{"formula": "Cs5AuI4", "sg": "I4/mmm", "xc": "TASK", "theoretical min. direct gap [eV]": 4.990}
{"formula": "delafossite CuScO2", "sg": "R-3m", "xc": "LDA", "theoretical min. direct gap [eV]": 2.197, "measured": "optical gap = 3.88 eV (3-layer polytype, powder, UV-vis absorption spectra)"}
{"formula": "potassium hexafluoroplatinate(IV)", "sg": "Fm-3m", "xc": "HSE12s", "theoretical min. direct gap [eV]": 5.551}
{"formula": "LiZrPdGa", "sg": "F-43m", "case": "on the lattice of LiZrPdAl", "xc": "HSE06", "theoretical min. direct gap [eV]": 1.594}